crystal; symmetry; case; method; remark; result; measured
MgY2In; Immm; -; r2SCAN; -; "density of states within about 0.4 eV of the Fermi level 0.633 states/eV per atom; highest zone-centre vibration of the computed cell 230.7 cm⁻¹"; -
Mn2CoGe; F-43m, #216; (001)-plane biaxial strain: -3%; PBEsol+SOC; doubtful; net magnetic moment 0.46 μB per atom; unstrained Mn2CoGe (F-43m): saturation moment per atom = 0.7475 μB (polycrystal, 5 K, SQUID)
MoPt3Al2; P4/mmm; on the lattice of MoRu3Al2; PBEsol+SOC; -; net magnetic moment 0.05 μB per atom; -
Ba2AuSb; Fm-3m; +4.5% biaxial strain in the (001) plane; LDA; -; calculated band gap 0.27 eV; -
Ba2GaSi5In2; Amm2, #38; -; HSE06; -; calculated band gap 0.00 eV; -
MgCdSnSeS2; Cm, #8; -; PBEsol; doubtful; mean electron effective mass 0.26 electron masses; -
Al2Se5; I4/m, #87; uniaxial [100] strain of +1%; PET-MAD-S 1.6 (machine-learned potential); -; "energy relative to the unstrained cell 0.346 meV/atom; uniaxial stress, positive in tension 0.456 GPa"; -
LuCuGe; P63mc; -; PET-MAD-S 1.6 (machine-learned potential); -; lowest optical phonon at the zone centre (negative if imaginary) 84.08 cm⁻¹; -
ordered Ba0.25Sr0.75NiSi; I4mm, #107; +2.25% biaxial strain in (100), no Poisson relaxation; LDA; -; density of states within about 0.4 eV of the Fermi level 0.713 states/eV per atom; -
cubic CdS; F-43m, #216; shear strain of +4.5% between the [110] and [001] directions; r2SCAN; doubtful: two programs disagree under PBEsol; "mean lattice thermal conductivity at 300 K 14.63 W/(m K); mean lattice thermal conductivity at 300 K with a single isotope of each element 15.38 W/(m K)"; unstrained CdS (P63mc): thermal conductivity = 20 W/(m K) (300 K, approximate)
HfO2; Pca2_1, #29; at 2.5 GPa; r2SCAN; without LO-TO splitting; highest zone-center phonon frequency 760 cm⁻¹; HfO2 (P21/c) at ambient pressure: highest zone-centre phonon = 773 cm⁻¹ (Raman scattering)
SrBe2N2; I4/mcm, #140; -; PBEsol; -; "shear modulus (Hill average) 72.78 GPa; Young's modulus (Hill average) 179.0 GPa; elastic constant C11 281.6 GPa; elastic constant C12 162.3 GPa; elastic constant C13 30.43 GPa"; -
Sc3Pt2Mg; P4/mmm, #123; -; LDA; -; calculated band gap 0.00 eV; -
ordered BaAl1.5In0.5O4; P3, #143; -; TASK; -; mean electron effective mass 0.62 electron masses; -
NiWO4; P2/c, #13; (001)-plane biaxial strain: -2%; PBEsol0; not the ground state; calculated band gap 3.96 eV; unstrained NiWO4 (wolframite, P2/c): band gap = 2.97 eV
ordered Mg0.5Cd0.5S0.5Se0.5; P3m1, #156; at 1 GPa; r2SCAN; -; volume 25.4 Å³ per atom; -